DFT results

- orthorhombic PbYAgS2Se (No. 63): AM05 mean electron effective mass 0.46 electron masses
- rhombohedral SrMgGa2 (No. 160): PBEsol volume 25.4 Å³ per atom
- tetragonal Mg5CdZn4Sn2 (No. 139), ε_biax = +2.4% in the (001) plane: HSE06 computed band gap 0.00 eV
- monoclinic NbMoGe4 (No. 12): LDA density of states within about 0.2 eV of the Fermi level 0.321 states/eV per atom
- L12 Ag3In: r²SCAN+rVV10 volume 18.0 Å³ per atom [experimental value: volume 17.79 Å³/atom (diffraction)]
- cubic PtPdSi (No. 216): MACE-MPA-0 (machine-learned potential) longitudinal speed of sound in a polycrystal 4.442 km/s, transverse speed of sound in a polycrystal 2.045 km/s, elastic Debye temperature 274.4 K
- InAl2PAs2 (I-4m2), -2% uniaxial strain along [110]: TM computed smallest direct gap 1.382 eV
- tetragonal BaMg3La2 (No. 123): PBEsol (remark: without LO-TO splitting) highest zone-center phonon frequency 202 cm⁻¹
- CaLaS2 (R-3m), on the lattice of CaYS2: r²SCAN resistivity times mean free path, ρλ (in the basal plane) 16.15 10⁻¹⁶ Ω m², resistivity times mean free path, ρλ (along c) 21.51 10⁻¹⁶ Ω m²
- monoclinic CsK2TlCl4 (No. 10), ε_biax = +2.4% in the (001) plane: OFR2 volume 33.3 Å³ per atom
- monoclinic Au6Sb3Te2Se (No. 8): r²SCAN formation energy -0.02 eV per atom
- BaCa2S3 (Immm): PBEsol lowest optical phonon at the zone centre (negative if imaginary) 88.20 cm⁻¹, mean electronic relative permittivity 5.171, long-wavelength refractive index (mean over directions) 2.274
- monoclinic MgHg2S3 (No. 8): r²SCAN volume 24.8 Å³ per atom
- monoclinic Fr2Tl2I3Br (No. 6): PBEsol volume 47.1 Å³ per atom
- Mg2LaPd2 (I4/mmm): r²SCAN density 6.187 g/cm³, mean distance to the nearest neighbour 2.817 Å, lattice constant a 4.166 Å, lattice constant c 12.38 Å, mean distance from the Pd site to its 5 nearest neighbours 2.713 Å
- orthorhombic YCo2GeAs (No. 42): r²SCAN+rVV10 computed band gap 0.00 eV